First-principles data

We ran r2SCAN+rVV10 on the (111) surface of Br5CsSn2 (space group I4/mcm) and found that its surface energy γ is 0.25 J m-2.
We ran r2SCAN+rVV10 on AlBe2SbTe2 (space group Imm2) and found that its shear elastic modulus is 37 GPa and its elastic modulus is 92 GPa.
When LiO3Sb (space group Pnna) is calculated with DFT-r2SCAN, the mean atomic volume is 10.8 Å^3/atom. When it is measured, the volume is 10.78 Å³/atom (diffraction).
We ran DFT-r2SCAN on the (112) surface of GaPd6Sb (space group P4/mmm) and found that its surface energy γ is 1.25 J m-2.
We ran DFT-r2SCAN on Be3N3Ta (space group P-6m2) and found that its mean atomic volume is 7.9 Å^3/atom.
When the (010) surface of Ni4(Se2O7)(SeO4)3 (space group Amm2) is calculated with HSE06, as a correction to r2SCAN+U+rVV10, the ionization potential from the HSE06 hybrid functional is 9.74 eV and the HSE06 electron affinity is 5.53 eV.
When In2Se5 (space group P21/m) is calculated with r2SCAN+rVV10, the weighted surface energy γ̄ (Wulff shape) is 0.18 J m-2, the percentage of total facet area from the dominant form in the equilibrium morphology is 52 %, the Wulff shape flatness is 1.56, the elongation of the equilibrium crystal shape is 2.01, the sphericity of the Wulff shape is 0.74 and the energy of formation of a 5 nm nanocrystal is -0.378 eV/atom.
We ran r2SCAN+rVV10 on Cs4N12Zr9 (space group P-3) and found that its mean atomic volume is 31.4 Å^3/atom.